{"formula": "ordered In0.4Ga0.4Al0.2Sb0.6As0.4", "sg": "Cm", "xc": "MACE-MPA-0 (machine-learned potential)", "atomic volume [Å³ per atom]": 29.7}
{"formula": "ordered In0.25Ga0.75As", "sg": "Amm2", "case": "Zn-on-In substitution, 1 in 4", "xc": "GGA-PBEsol", "remark": "doubtful: it includes the strain energy of another functional's geometry", "energy of substitution [eV]": 0.33}
{"formula": "W2MoSi6", "sg": "Immm", "case": "(001) surface, 4.8 Å film", "xc": "PET-OMat-S (machine-learned potential)", "surface energy [J m⁻²]": 2.56}
{"formula": "RuCu", "sg": "R-3m", "case": "(10-10) surface, 6.0 Å film", "xc": "PET-OMAD-S (machine-learned potential)", "surface energy [J m⁻²]": 2.36}
{"formula": "ordered Hf0.5Ti0.5NbO4", "sg": "Cm", "xc": "HSE", "theoretical bandgap [eV]": 0.00}
{"formula": "rhombohedral LaOF", "sg": "R-3m", "case": "(11-20) surface, 6.0 Å film", "xc": "GGA-PBE", "electron affinity χ [eV]": 1.15}
{"formula": "ordered Hf0.6Zr0.4N", "sg": "C2/m", "xc": "rev-vdW-DF2", "N(E) within ~0.4 eV of E_F [states/eV per atom]": 0.314}
{"formula": "NaCl-type NaBr", "xc": "HSE06@PBE", "theoretical direct band gap [eV]": 5.307, "experiment": "band gap = 7.5 eV (NaCl structure, approximate value)"}
{"formula": "WGeSi", "sg": "Cmcm", "case": "(001) surface, 4.6 Å film", "xc": "GGA-PBE", "workfunction [eV]": 4.76}
{"formula": "Al2InB3Sb6", "sg": "Cm", "xc": "r²SCAN", "atomic volume [Å³ per atom]": 24.5}
{"formula": "CaF2", "sg": "Pnma", "case": "(010) surface, 7.3 Å film", "xc": "GGA-PBE", "avg. NN distance r_NN [Å]": 2.268, "film thickness measured between the outermost atomic centers [Å]": 6.214, "separation of the closest pair of atoms [Å]": 2.259}
{"formula": "Nb2CuAl", "sg": "Pmmm", "case": "neutral H interstitial defect, 32-atom cell", "xc": "GGA-PBEsol", "largest atomic shift in the host crystal [Å]": 0.072}
{"formula": "Th3In5", "sg": "Cmcm", "case": "Pb-on-In substitution (site 2 of 3), 1 in 20", "xc": "MACE-MPA-0 (machine-learned potential)", "energy of substitution [eV]": 0.23}
{"formula": "ordered YSc1.5AlIn0.5N4", "sg": "Pmm2", "xc": "GGA-PBEsol", "remark": "doubtful: it includes the strain energy of another functional's geometry", "heat of formation [eV per atom]": -1.41}
{"formula": "ordered Mg0.5Zn0.5O", "sg": "C2", "case": "neutral Mg-on-Zn antisite (site 2 of 3), 36-atom cell", "xc": "HSE06@PBE", "theoretical largest spacing between adjacent energy levels near the Fermi level [eV]": 3.829, "theoretical HOMO-LUMO gap [eV]": 3.829, "experiment": "Mg0.5Zn0.5O (alloy, P63mc): band gap = 4.5 eV (film)"}
{"formula": "cerussite (PbCO3)", "case": "(010) surface, 7.9 Å film", "xc": "MACE-MPA-0 (machine-learned potential)", "surface energy [J m⁻²]": 0.34}
{"formula": "ordered Hf0.5Ti0.5VO4", "sg": "Pm", "xc": "GGA-PBE", "remark": "doubtful: it includes the strain energy of another functional's geometry", "heat of formation [eV per atom]": -2.78}
{"formula": "ordered Sr1.5Ca0.5HfSnO6", "sg": "P-4", "xc": "r²SCAN", "theoretical bandgap [eV]": 4.97}
{"formula": "MgZr3", "sg": "Pm-3m", "case": "(111) surface, 10.2 Å film", "xc": "PET-OMat-S (machine-learned potential)", "surface energy [J m⁻²]": 1.35}
{"formula": "CoNiGeSi", "sg": "P21", "case": "(001) surface, 13.8 Å film", "xc": "GGA-PBEsol", "workfunction [eV]": 4.58}
{"formula": "α-ZnAl2S4", "case": "neutral F interstitial defect, 28-atom cell, from the pure elements", "xc": "GGA-PBE", "formation enthalpy [eV]": -0.20}
{"formula": "ordered Ge0.5Si0.5O2", "sg": "Cmmm", "xc": "rev-vdW-DF2", "theoretical bandgap [eV]": 2.72}
{"formula": "C54-TiSi2", "case": "(001) surface, 10.7 Å film", "xc": "WC", "workfunction [eV]": 3.76, "experiment": "TiSi2 (Fddd): work function = 3.95 eV"}
{"formula": "Au3Cd", "sg": "Pm-3m", "xc": "GGA-PBE", "remark": "doubtful", "N(E) within ~0.4 eV of E_F [states/eV per atom]": 0.328}